Calculated properties

compound & symmetry & case & measured & method & remark & result \\
\hline
IrPt4 & I4/m & +2% uniaxial strain along [110] & - & MACE-MPA-0 (machine-learned potential) & - & lowest optical phonon at the zone centre (negative if imaginary) 83.07 cm⁻¹ \\
AuSn₂Bi₃ & Cc & - & - & DFT-PBEsol & - & calculated band gap 0.0 eV \\
Pt₃Rh & P-6m2 & same cell size and shape as Pt₃Au & - & PBEsol+SOC & - & net magnetic moment 0.1 μB per atom \\
LuInO₃ & Imma & - & - & DFT-HSE06 & - & formation energy -2.5 eV per atom \\
Ca₂Pt₂CoNiP₄ & C222 & - & - & DFT-HSE06 & - & volume 16 Å³ per atom \\
ZrTiCo₂Cu₂In₂ & P-4m2 & - & - & HSE12s+SOC & - & volume 16 Å³ per atom \\
α-titanium & - & under uniaxial strain of -2% in the [0001] direction & unstrained Ti (P63/mmc): plasma energy 2.52 eV (Drude fit by eye to infrared optical constants) & DFT-PBEsol & - & density of states within about 0.2 eV of the Fermi level 1.128 states/eV per atom; mean Fermi velocity 2.687 10⁵ m/s; Drude plasma energy (mean over directions) 4.059 eV; Drude plasma energy (in the basal plane) 4.107 eV; Drude plasma energy (along c) 3.961 eV; resistivity times mean free path, ρλ (mean over directions) 11.15 10⁻¹⁶ Ω m² \\
Cu₂AgB & R3m & - & - & DFT-PBEsol & doubtful & mean Fermi velocity 5.616 10⁵ m/s \\